Calculated properties

At the r²SCAN level, U5CS3 [P63/mcm, No. 193] (non-spin-polarized) shows a volume of 17.4 Å³/atom.
At the r²SCAN level, the potassium manganese telluride K2Mn3Te4 [Ibam, No. 72] shows a volume of 32.5 Å³/atom.
At the r²SCAN level, the cerium iridium silicide CeIr2Si2 [P4/nmm, No. 129] shows a volume of 17.0 Å³/atom. As measured, CeIr2Si2 (I4/mmm) has a volume of 17.00 Å³/atom (diffraction).
According to r2SCAN+rVV10, palladous chloride [P-1, No. 2] has a volume of 22.4 Å³/atom. Experimentally, PdCl2 (Pnnm) has a volume of 23.33 Å³/atom (diffraction).
At the HSE level, the magnesium nickel platinum oxide MgNiPtO4 [Imma, No. 74] shows a volume of 10.9 Å³/atom.
At the r²SCAN level, the lithium manganese nitride Li2MnN [P6/mmm, No. 191] shows a volume of 11.2 Å³/atom.
According to r²SCAN, AlCrO3(AsO4) [P1, No. 1] has a volume of 12.1 Å³/atom.
According to r²SCAN, TiTaNb intermetallic [I4mm, No. 107] has a volume of 17.7 Å³/atom.
At the r²SCAN level, EuH4B2O2 [P1, No. 1] shows a volume of 9.1 Å³/atom.
At the r²SCAN level, Hf2PtAl3 [P63/mmc] shows a volume of 16.8 Å³/atom.
According to r²SCAN, YMnGa intermetallic [Amm2, No. 38] has a volume of 20.5 Å³/atom.
At the r²SCAN level, the nickel aluminum silicide NiAlSi [F-43m, No. 216] (non-spin-polarized) shows a volume of 13.7 Å³/atom.